ordered In0.5Ga0.5AsO4 (C2, no. 5) / DFT-HSE06 / calculated bandgap: 4.81 eV
ordered Mg0.5Cd0.5O (R-3m, no. 166), +1.6% equibiaxial strain in (0001) / DFT-HSE06 / calculated bandgap: 2.76 eV
MgGeO3 (C2/m) / evGW@r2SCAN / calculated bandgap: 6.48 eV [observed: MgGeO3 (Pbca): optical gap 5.68 eV (polycrystal, 295 K, diffuse reflectance)]
AlGaCu (F-43m, no. 216) / HISS / calculated bandgap: 0.00 eV
VNi (P4/mmm) / HISS / calculated bandgap: 0.00 eV
ZrHfN2 (Pmmn), on the lattice of ZrTiN2 / DFT (LDA) / calculated bandgap: 0.00 eV
ordered Al0.25In0.75As0.25Sb0.75 (Pmm2, no. 25) / HISS+SOC / calculated bandgap: 0.69 eV
Tl4H4Te3Se (P1, no. 1) / HSE06+D3 / calculated bandgap: 0.93 eV
Zn3AuPt2 (P4/mmm, no. 123), external pressure of 4.5 GPa / r2SCAN+D3(BJ)-ATM / calculated bandgap: 0.00 eV
RbCsTe (P4/nmm, no. 129), +3% biaxial (001) strain at constant perpendicular cell length / DFT-HSE06 / calculated bandgap: 2.48 eV
LiGeNO (Pmmn, no. 59) / QSGW / calculated bandgap: 4.43 eV
V3NbTa (Cm, no. 8), external pressure of 9 GPa / HSE12s / calculated bandgap: 0.00 eV